First-principles data

According to DFT-r2SCAN, ordered Hf<sub>0.25</sub>Zr<sub>0.75</sub>O<sub>2</sub> (P-1, #2) (remark: without LO-TO splitting) has a top optical phonon of 755 cm-1.
According to DFT-r2SCAN, L12 InMg<sub>3</sub> has an energy of the cheapest swap of two unlike atoms of 0.45 eV.
According to DFT-r2SCAN, rhombohedral tin telluride has a density of 6.22 g/cm³, an energy above competing phases of -39 meV/atom and a cohesive energy of 3.02 eV/atom. Experiment gives SnTe (Fm-3m) a cohesive energy of 568 kJ/mol, or 2.94 eV per atom (heats of formation). Experiment gives SnTe (cubic, Fm-3m) a density of 6.45 g/cm³.
At the r²SCAN+rVV10 level, magnesium sulfide (MgS) (F-43m, #216) shows a bulk modulus of 61 GPa. When MgS (Fm-3m) is measured, the bulk modulus is 78.9 GPa (powder, high-pressure equation of state).
According to r²SCAN, for its lowest face, Rh<sub>4</sub>HfHo<sub>3</sub> (P4/mmm, #123) has a surface energy of 1.44 J/m² and a work function of 3.73 eV.
According to r²SCAN+rVV10, AgHgS (C2/m) has a bulk modulus of 35 GPa.
According to DFT-r2SCAN, the (101) surface of ZrRhSi (Pnma) has a work function of 3.6 eV.
At the DFT-r2SCAN level, Sc3Mo2Si3 (P63/mcm) shows a shear modulus of 95 GPa and a Young's modulus of 235 GPa.
At the PET-MAD level, Fe4AlSi3 (P4/mmm) (temperature: 1600) shows a difference between the largest and the smallest expansion along the cell's axes, from 300 K to 1600 K, in dynamics under a universal potential of 1.0 10⁻⁶/K.
At the DFT-r2SCAN level, the (111) face of B20 cobalt monogermanide (P2<sub>1</sub>3, #198) shows a surface energy of 1.4 J/m2.
At the DFT-r2SCAN level, NbFeTe<sub>3</sub> (P2<sub>1</sub>/m, #11) shows a largest atomic moment of 2.89 μB, a magnetisation of 0.00 T and a lead of parallel spins over the best other order of -57 meV per magnetic atom.
At the DFT-r2SCAN level, Ni<sub>3</sub>Np<sub>2</sub>Si (P6<sub>3</sub>/mmc, #194) shows a net moment of 0.0 μB/atom.